{"compound": "LaScO3", "space_group": "P21/m", "method": "MACE-MPA-0 (machine-learned potential)", "volume [Å³/atom]": 16, "measured": "LaScO3 (Pnma): volume 13.31 Å³/atom (diffraction)"}